Calculated properties

Within DFT-PBE, a neutral Ge interstitial in Ge in R-3m (under +2% of biaxial strain in the (111) plane, 32-atom cell) is found to have a largest shift of a host atom of 0.138 Å.

A (11-20) film of In2GaAs3 (about 11 Å thick ({110} on the underlying cubic axes), with P for the outermost As) was studied in HSE06@PBE, where its theoretical band gap equals 1.2 eV.

Within DFT-HSE06, a sheet of WSSe in Pm (4 layers) is found to have a theoretical band gap of 1.0 eV. In experiments on WSSe (P3m1), the optical gap is 1.9 eV (film, 1 layer, 0 K, photoluminescence).

A sheet of Sn2PtS3Se3 in Cm (1 layer) was studied in rVV10 (remark: doubtful), where its electron affinity equals 4.9 eV.

The (100) surface of rutile TiO2 in P42/mnm (9.2 Å film) was studied in DFT-r2SCAN, where its ionization energy equals 8.1 eV. In the lab, TiO2 (P42/mnm) shows an ionisation energy of 7.36 eV (single crystal, (001) face, photoelectron spectroscopy).

Within DFT-PBE, Ga(Zn) in ZnCr2S4 in I41/amd (1 in 4) is found to have a substitution energy of 0.5 eV.

In(Ga)× (next to 1 Ga and 3 Te) in InGa3Te2Se2 in P3m1 (32-atom cell, from the pure elements) was studied in MACE-MPA-0+D3(BJ) (machine-learned potential), where its formation energy equals 0.3 eV.

Within DFT-PBEsol, the (100) surface of Cu2As in P4/nmm (5.6 Å film) is found to have a mean distance to the nearest neighbour of 2.391 Å, a distance between the film's outermost nuclei of 3.962 Å and a shortest distance between two atoms of 2.351 Å.

Within DFT-PBE, Ga2AlAs2P in I-4m2 is found to have a volume of 23 Å³/atom.

Within DFT-r2SCAN, coesite (SiO2) is found to have a formation energy of -3.0 eV/atom. As measured, SiO2 (C2/c) has a formation enthalpy of -907.6 kJ/mol, or -3.136 eV/atom (coesite, 298 K).

Within DFT-r2SCAN, the (100) surface of orthorhombic Bi2Se3 in Pnma (17.5 Å film) is found to have an electron affinity of 4.4 eV.

Na3LiC2O6 in Cm was studied in DFT-PBEsol, where its volume equals 11 Å³/atom.